TiPt2Se6 (P-3m1), -2.4% biaxial strain in the (0001) plane / GFN1-xTB (tight binding) / mean atomic volume 18.2 A^3/atom
cubic Al3Co (No. 221), -1.2% uniaxial strain along [111] / PBEsol / mean atomic volume 13.2 A^3/atom
cubic TiCoLa2O6 (No. 225) / HSE06 / largest on-site spin moment 0.919 μB; vs lab value: TiCoLa2O6 (P21/c): ordered moment 2.88 μB (for Co, 1.5 K, neutron powder diffraction)
monoclinic ZnCd2Cl6 (No. 12), +1.6% biaxial strain in the (010) plane / LDA / mean atomic volume 22.2 A^3/atom
ZrPdSn (F-43m) / PET-MAD-S 1.6 (machine-learned potential) / mean atomic volume 21.4 A^3/atom; vs lab value: volume 21.05 Å³/atom (diffraction)
rock salt cadmium(II) sulfide / GW (G0W0 from PBE) / computed direct gap E_g,dir 2.207 eV; vs lab value: CdS (wurtzite, P63mc): band gap 2.42 eV (at Γ)
trigonal Mn2Gd4P5 (No. 164) / PBE+U / a 3.958 angstrom / unit-cell parameter c 16.66 angstrom
CrVTe4 (Imma), at 2 GPa / r2SCAN / density of states within about 0.4 eV of the Fermi energy 0.564 states/eV per atom / spin polarization near the Fermi level 47.43 % / largest on-site spin moment 2.995 μB
orthorhombic Ga4Na9 (No. 63), +2% biaxial strain in the (001) plane / r2SCAN / mean atomic volume 26.8 A^3/atom
trigonal GaIn2Sb3 (No. 156) / MACE-MPA-0 (machine-learned potential) (remark: without LO-TO splitting) / ω_max(Γ) 191 1/cm
tetragonal Ni3Co3Fe2 (No. 115) / PBEsol / a 3.516 angstrom / unit-cell parameter c 6.899 angstrom / density 9.046 g/cm^3 / average nearest-neighbour interatomic distance 2.456 angstrom
rhombohedral yttrium orthoaluminate (YAlO3) (No. 167), +2.25% biaxial strain in the (0001) plane / PBEsol (remark: doubtful) / lowest zone-centre optic mode frequency (negative when imaginary) 56.72 1/cm
trigonal AlGaInN3 (No. 156), +2.4% uniaxial strain along [0001] / PBEsol / a 3.243 angstrom / unit-cell parameter c 8.276 angstrom / density 5.587 g/cm^3 / average nearest-neighbour interatomic distance 1.966 angstrom / shortest bond length from Ga to its first coordination sphere 1.977 angstrom / distance from Ga to its farthest first-shell neighbor 1.988 angstrom
trigonal Al3As2Sb (No. 156) / vdW-DF-cx / mean atomic volume 25.6 A^3/atom
trigonal TaSi3C4 (No. 156) / MACE-MPA-0 (machine-learned potential) / E_form -0.16 eV atom⁻¹
monoclinic ordered Zr0.5Ti0.5S2 (No. 11) / LDA / mean atomic volume 17.8 A^3/atom
trigonal ZnHgMgO3 (No. 156) / PBEsol / B_0 114 GPa
As2Se3, sheet, +1.2% uniaxial strain in its plane, at right angles to a shortest lattice vector / MACE-MPA-0+D3(BJ) (machine-learned potential) / E_strained − E_unstrained 0.272 meV per atom / uniaxial stress (tension positive) 0.204 N/m
trigonal AlBNSb (No. 156), on the lattice of AlBNAs / rev-vdW-DF2 / density of states within about 0.2 eV of the Fermi energy 0.297 states/eV per atom
tetragonal Hf2SrBaO6 (No. 123), P4/mmm order with 67% unlike pairs / PBEsol / mean atomic volume 14.0 A^3/atom
YSc2N3 (C2/m), +1.5% biaxial strain in the (001) plane, other dimensions held / PBE (remark: without LO-TO splitting) / ω_max(Γ) 579 1/cm
tetragonal SnPbO2S (No. 123) / PBE / E_form -0.83 eV atom⁻¹
NbMoS3Se, sheet, +1.5% uniaxial strain along a shortest lattice vector, other dimensions held / PBE (remark: doubtful) / work function 5.98 eV
Ge3Si3N8 (R-3m), +1.5% biaxial strain in the (0001) plane / rSCAN / electron band mass 0.28 m₀
monoclinic ordered Sn0.4Ge0.6 (No. 8) / LDA / computed electronic band gap 0.00 eV
tetragonal Ti2NaCSb (No. 123) / WC (remark: doubtful: it includes the strain energy of another functional's geometry) / E_form -0.20 eV atom⁻¹
tetragonal BiAlPd4Y4 (No. 83) / MACE-MPA-0 (machine-learned potential) / mean atomic volume 22.6 A^3/atom
orthorhombic ordered W0.25Mo0.75S2 (No. 44) / optB88-vdW / mean atomic volume 18.5 A^3/atom
orthorhombic ordered W0.5Mo0.5O3 (No. 26), +1.5% biaxial strain in the (001) plane / HSE06@PBE / computed electronic band gap 3.20 eV
rhombohedral Ge3Ga2Te6 (No. 160) / MS2 / density of states within about 0.4 eV of the Fermi energy 0.307 states/eV per atom
α-silicon nitride, -2.25% biaxial strain in the (0001) plane / PBE / computed electronic band gap 5.06 eV; vs lab value: unstrained Si3N4 (P31c): optical gap 5.6 eV (powder, diffuse reflectance edge)
Al6Te3SeS2, sheet / HSE06@PBE (remark: doubtful) / valence band maximum below the vacuum level 5.89 eV